{"formula": "orthorhombic Ba3TaAs3O", "sg": "#62", "xc": "r2SCAN", "bulk modulus [GPa]": 41}
{"formula": "orthorhombic Tl2Cu2SnTe4", "sg": "#42", "xc": "r2SCAN+rVV10", "bulk modulus [GPa]": 33}
{"formula": "Aurivillius-phase SrBi2Ta2O9", "sg": "#36", "xc": "r2SCAN+rVV10", "bulk modulus [GPa]": 84}
{"formula": "trigonal Y3GeS2", "sg": "#164", "xc": "r2SCAN", "bulk modulus [GPa]": 80}
{"formula": "tetragonal Sr3YIr8", "sg": "#115", "xc": "r2SCAN", "bulk modulus [GPa]": 167}
{"formula": "Mn5GeSi2", "sg": "Amm2", "xc": "r2SCAN", "bulk modulus [GPa]": 141}
{"formula": "C54 TiSi2", "sg": "#70", "xc": "PBEsol", "bulk modulus [GPa]": 153, "experiment": "bulk modulus 148.9 GPa (single crystal, Hill average of Nakamura's measured elastic constants)"}
{"formula": "trigonal Fe2Si3", "sg": "#164", "xc": "r2SCAN", "bulk modulus [GPa]": 226}
{"formula": "rhombohedral V3W5", "sg": "#166", "xc": "r2SCAN", "bulk modulus [GPa]": 272}
{"formula": "orthorhombic La5Bi4Se", "sg": "#71", "xc": "r2SCAN", "bulk modulus [GPa]": 54}
{"formula": "hexagonal InMo3Se3", "sg": "#176", "xc": "r2SCAN+rVV10", "bulk modulus [GPa]": 45}
{"formula": "α-NaVO3", "xc": "r2SCAN", "bulk modulus [GPa]": 37}
{"formula": "orthorhombic As2S5", "sg": "#43", "xc": "r2SCAN+rVV10", "bulk modulus [GPa]": 14}
{"formula": "Mg2HgZn2Se5", "sg": "C2", "xc": "r2SCAN+rVV10", "bulk modulus [GPa]": 57}
{"formula": "rhombohedral Fe4Co3", "sg": "#166", "xc": "r2SCAN", "bulk modulus [GPa]": 198}
{"formula": "trirutile Al2TeO6", "xc": "r2SCAN", "bulk modulus [GPa]": 228}
{"formula": "rhombohedral CaIrF6", "sg": "#148", "xc": "r2SCAN", "bulk modulus [GPa]": 15}
{"formula": "monoclinic Ca4Cu2O7", "sg": "#14", "xc": "r2SCAN+U", "bulk modulus [GPa]": 115}
{"formula": "orthorhombic Sc5Si4", "sg": "#64", "xc": "r2SCAN", "bulk modulus [GPa]": 92}
{"formula": "rhombohedral Ca2Zr7O16", "sg": "#148", "xc": "r2SCAN", "bulk modulus [GPa]": 184}
{"formula": "tetragonal Ba2NbS4", "sg": "#139", "xc": "r2SCAN", "bulk modulus [GPa]": 65}
{"formula": "rhombohedral YSc2", "sg": "#166", "xc": "r2SCAN", "bulk modulus [GPa]": 48}
{"formula": "Mg2Ge2AsP3", "sg": "C2", "xc": "r2SCAN+rVV10", "bulk modulus [GPa]": 70}
{"formula": "La2NiZn", "sg": "P21/m", "xc": "r2SCAN", "bulk modulus [GPa]": 37}